DFT results

NiAg2In3 (P3m1) | PBEsol | volume per atom 19.1 Å³ per atom
BaCu (Pnma) | SevenNet-l3i5 (machine-learned potential) | volume per atom 32.3 Å³ per atom
cubic perovskite BaRuO3, at 12 gigapascals | PET-OMat-S (machine-learned potential) | volume per atom 12.4 Å³ per atom; vs observed: BaRuO3 (R-3m) at ambient pressure: volume = 13.78 Å³/atom (diffraction)
Hf2TiNi4Ge4 (Immm) | HSE06 | volume per atom 14.4 Å³ per atom
Ir3Si (I4/mcm), ε_biax = -3% in the (110) plane | r2SCAN | volume per atom 13.3 Å³ per atom
RuFe3Zn4 (P4/mmm) | PBEsol | volume per atom 12.4 Å³ per atom
Zr2MoC2 (P-6m2) | PET-OMAD-S (machine-learned potential) | volume per atom 14.2 Å³ per atom
Ba2HfFeO6 (Fm-3m) | rMS-RPBEl | volume per atom 13.1 Å³ per atom